Simulation summary

According to r2SCAN meta-GGA, monoclinic Sr2GdTaO6 [C2/m] has a volume of 14.4 Å³ per atom. Experiment gives Li2AlB5O10 (P21/c) a volume of 10.29 Å³/atom (295 K, diffraction). According to r2SCAN meta-GGA, monoclinic Li2AlB5O10 [P21/c] has a volume of 10.3 Å³ per atom. At the r2SCAN meta-GGA level, tetragonal MnPt5Se [P4/mmm] shows a volume of 16.2 Å³ per atom. At the r2SCAN meta-GGA level, SrNi4P2 [R-3m] shows a volume of 14.4 Å³ per atom. At the r²SCAN+rVV10 level, monoclinic CdInSnBr5 [C2/c] shows a volume of 35.1 Å³ per atom. At the r2SCAN meta-GGA level, tetragonal NaLi2TcO4 [I-42m] shows a volume of 11.7 Å³ per atom. According to r²SCAN+U, monoclinic Li5Fe5Ti2O12 [C2] has a volume of 9.4 Å³ per atom. At the r2SCAN meta-GGA level, tetragonal Mg2Au6Al [P42/mnm] shows a volume of 17.0 Å³ per atom. At the r²SCAN+rVV10 level, monoclinic ZnInGaTe2Se2 [C2] shows a volume of 28.8 Å³ per atom. According to r²SCAN+rVV10, orthorhombic TlGeBr3 [Pnma] has a volume of 29.7 Å³ per atom. At the r2SCAN meta-GGA level, trigonal LiCaRuF6 [P-31c] shows a volume of 12.7 Å³ per atom. According to r²SCAN+rVV10, monoclinic K2Hg3Te2 [C2/m] has a volume of 31.3 Å³ per atom. According to r2SCAN meta-GGA, orthorhombic SrAu10Ge2 [Fmmm] has a volume of 19.5 Å³ per atom. At the r²SCAN+rVV10 level, triclinic C14H24Cu2O18 [P-1] shows a volume of 8.8 Å³ per atom. According to r2SCAN meta-GGA, monoclinic Mg4Ni2Sn5 [P2/m] has a volume of 20.8 Å³ per atom. At the r2SCAN meta-GGA level, monoclinic KAc2TaO6 [C2/m] shows a volume of 17.0 Å³ per atom.